Calculated properties

| Crystal | Symmetry | Functional | Remark | Highest-frequency Γ mode without LO–TO splitting [1/cm] | experiment |
|---|---|---|---|---|---|
| CsAuF6 | R-3m | optPBE-vdW | without LO-TO splitting | 588 | CsAuF6 (R-3): highest zone-centre phonon 640 cm⁻¹ (powder, infrared absorption) |